Q: What does HSE06 give for As4Mg9Te6Zn3 [No. 156]?
A: The calculated minimum direct band gap is 1.62 eV.

Task: estimate the r²SCAN+rVV10 result for B4Bi3Br5 [No. 146].
Answer: formation energy per atom -0.41 eV per atom

Task: estimate the r2SCAN result for AsCu2 [No. 129].
Answer: mean atomic volume 13.9 Å^3/atom
In the lab, AsCu2 (P4/nmm) shows a volume of 14.21 Å³/atom (diffraction).

Q: What does r2SCAN give for Be4N4Ti [No. 13]?
A: The ρ is 3.28 g/cm^3, the signed distance to the hull of all other phases (positive above) is 146 meV per atom and the E_coh is 5.54 eV per atom.

Q: What does r2SCAN give for ordered MgTe0.25S0.75 [No. 31]?
A: The net spin moment is 0.00 μB per atom.

Q: What does r²SCAN+rVV10 give for K2C2O4·H2O [No. 15]?
A: The formation energy per atom is -1.55 eV per atom.
Experimentally, it has a formation enthalpy of -1646 kJ/mol for K2C2H2O5 (powder, 298.15 K, solution calorimetry).

Task: estimate the r2SCAN result for a (211)-oriented Ce2O7Rh2 surface [No. 227] (remark: may be polar).
Answer: surface energy 1.53 J/m2

Q: What does r²SCANh give for MoO48Te15 [No. 148]?
A: The formation energy per atom is -0.98 eV per atom.